Formula, Symmetry, System, Theory, Remark, Average volume per atom [Å³/atom], measured
Cu₁₂NiPt, "P1̄, triclinic", -, PET-OMat-S (machine-learned potential), -, 12, -
Cu₃La₂PtY₂, "Cm, monoclinic", -, MACE-MPA-0 (machine-learned potential), -, 24, -
α-MnMoO4-type CrVO4, C2/m, at 1.5 GPa, DFT-PBEsol, -, 11, "CrVO4 (C2/m) at ambient pressure: volume 11.66 Å³/atom (293 K, diffraction)"
Se₂SnTe₂Zr, "Cm, monoclinic", under biaxial strain of -1.2% in the (100) plane, rev-vdW-DF2, -, 29, -
Mg₂Ni₉Sc, "R3̄m, rhombohedral", under biaxial strain of -1% in the (0001) plane, DFT-r2SCAN, -, 12, -
UPt4Sn, F-43m, -, MACE-MPA-0 (machine-learned potential), -, 19, -
Cd₃Se₂Te, "P3m1, trigonal", -, DFT (LDA), -, 29, -
InAl3SbAs3, P1, -, LC-ωPBE, -, 25, -
GeI₄ (tetraiodogermane), "C2/c, monoclinic", -, rev-vdW-DF2, -, 42, GeI4 (Pa-3): volume 42.02 Å³/atom (diffraction)
Be2Zn2STe3, Pmm2, at 0.5 GPa, DFT-HSE06, -, 23, -
CrF₆ (chromium(VI) fluoride), "R3̄, rhombohedral", -, rev-vdW-DF2, doubtful: two programs disagree under rev-vdW-DF2, 13, -
As₃B₂In₄P₃, "P3m1, trigonal", -, DFT-PBEsol, -, 22, -
AlGaNb₂Zr₂, "P4mm, tetragonal", -, DFT-PBEsol, -, 19, -
Ir₂O₈TiW, "Cmm2, orthorhombic", -, PET-OMat-S (machine-learned potential), -, 11, -
AlGa₇S₃Se₅, "P3m1, trigonal", -, rev-vdW-DF2, -, 24, -
AsTe, Fm-3m, +0.5% uniaxial strain along [001], DFT (LDA), -, 25, -
MoB, I41/amd, +2% uniaxial strain along [001], DFT-r2SCAN, -, 10, unstrained MoB (I41/amd): volume 10.23 Å³/atom (diffraction)
Hf₂RhV₃, "R3̄m, rhombohedral", -, BLYP, -, 17, -
demicheleite-(Cl) (bismuth thiochloride), -, -, r2SCAN+D3(BJ), -, 26, volume 25.33 Å³/atom (diffraction)
Ca₂O₃V, "Immm, orthorhombic", -, PET-OMat-S (machine-learned potential), -, 13, -
O₂P₂Se₃Sr₂, "C2/m, monoclinic", -, DFT-PBEsol, -, 21, -
AlMn₄Ru₃, "Immm, orthorhombic", -, DFT-PBEsol, -, 12, -
AuCu₃Pd, "C2/c, monoclinic", -, PET-MAD-S 1.6 (machine-learned potential), -, 13, -
Rh4Pd5, I4/mmm, -, DFT-PBEsol, -, 14, -
LaFeO₃ (lanthanum iron oxide), "Imma, orthorhombic", under biaxial strain of -1.6% in the (001) plane, DFT-PBEsol, doubtful, 11, "unstrained LaFeO3 (Pnma): volume 12.10 Å³/atom (50 K, diffraction)"
Cu₃Ta, "P6̄m2, hexagonal", -, PET-OMat-S (machine-learned potential), -, 14, -
FePt₇Si₂, "I4/mmm, tetragonal", -, DFT-PBEsol, -, 15, -
Sb5Ga3N4As4, R3m, -, PET-MAD-S 1.6 (machine-learned potential), -, 23, -
Hf₅Mo₄, "P3̄m1, trigonal", -, WC, -, 18, -
CuCd2AlTe4, I-42m, -, DFT-r2SCAN, -, 31, -
Co₃Hf₂Re, "P6₃/mmc, hexagonal", -, DFT (LDA), -, 14, -
C₈H₆Br₄, "P1̄, triclinic", at 2 gigapascals, r2SCAN+D3(BJ), -, 13, "C8H6Br4 (P-1) at ambient pressure: volume 14.70 Å³/atom (100 K, diffraction)"